According to PET-MAD-S 1.6 (machine-learned potential), ordered Sc0.6Ga0.4N (space group I4/mmm) has an enthalpy of formation of -1.36 eV atom⁻¹.
At the GW (G0W0@PBE) level, ordered In0.5Ga0.5N (space group P-4m2) (biaxially strained by -0.5% in the (001) plane) shows a computed minimum direct band gap of 0.904 eV. In experiments on In0.5Ga0.5N (alloy, wurtzite, P63mc), the band gap is 1.75 eV (film, 295 K, optical absorption).
At the MACE-MPA-0 (machine-learned potential) level, Ta2ZrNbO8 (space group P-4m2) (remark: without LO-TO splitting) shows a highest phonon wavenumber at q = 0 (without LO–TO splitting) of 578 cm^-1.
At the rev-vdW-DF2 level, SnSiCrO6 (space group R3) (with the lattice vectors of SnSiMoO6) shows a mean NN distance of 1.864 Å and a mean distance d_avg of the 6 nearest atoms from the Cr site of 1.985 Å.
At the GGA-PBE level, MnInO3 (space group P6_3/mmc) (AFM, alternating (0001) planes) (remark: doubtful: it includes the strain energy of another functional's geometry) shows an energy relative to the FM-initialized state of 4.22 meV per Mn atom.
At the MACE-MPA-0 (machine-learned potential) level, disodium oxide (space group Pn-3m) (pressurized to 2 GPa) shows a cell volume per atom of 19.9 Å3/atom. In the lab, Na2O (Fm-3m) at ambient pressure shows a volume of 14.25 Å³/atom (diffraction).
According to GGA-PBE, willemite-II silicon nitride (space group I-43d) (strained +1.12% in shear between [001] and [110]) has a low-frequency dielectric constant of 9.4. When unstrained Si3N4 (phase not stated) is measured, the static permittivity is 7 (298 K).
According to LAK, InAg3 (space group P-3m1) (biaxially strained by -2.4% in the (0001) plane) (remark: doubtful) has a near-Fermi-level density of states (DOS, window half-width ≈ 0.2 eV) of 0.269 states/eV per atom and a ⟨vF⟩ of 12.47 10⁵ m/s.
At the vdW-DF2 level, SnNbO4 (space group Cmmm) (pressurized to 3 GPa) shows a cell volume per atom of 13.5 Å3/atom.
At the MACE-MPA-0+D3(BJ) (machine-learned potential) level, α-magnesium antimonide (biaxially strained by -1.5% in the (0001) plane) shows a cell volume per atom of 25.1 Å3/atom. Measurements on unstrained Mg3Sb2 (P-3m1) find a volume of 26.18 Å³/atom (diffraction).
At the AM05 level, Heusler Ni2FeSi shows a computed bandgap of 0.00 eV.
At the r2SCAN meta-GGA level, ordered PbTi0.5Hf0.5O3 (space group P4/mmm) shows an enthalpy of formation of -2.68 eV atom⁻¹.
At the MACE-MPA-0 (machine-learned potential) level, half-Heusler BiCoZr (-1.5% uniaxial deformation along [001]) shows an energy relative to the unstrained structure of 3.175 meV per atom and a σ_uniaxial (tensile > 0) of -3.442 GPa.
According to PBE+D3(BJ), cadmium(II) chloride (space group P6_3mc) (with the lattice vectors of CdBr2) has a low-frequency dielectric constant of 7.1.
According to r2SCAN meta-GGA, ordered Ge0.5Si0.5O2 (space group P321) (ordering with P321 symmetry, 62% of pairs unlike) has an energy per atom referenced to the P63 atomic arrangement of -4.214 meV per atom.
At the PBE+D3(BJ) level, copper peroxide (space group Cmcm) shows a cell parameter a of 2.979 Å, a unit-cell parameter b of 9.985 Å, a length of lattice vector c of 3.791 Å, a crystallographic density Dx of 5.628 g/cm^3 and a mean NN distance of 1.963 Å.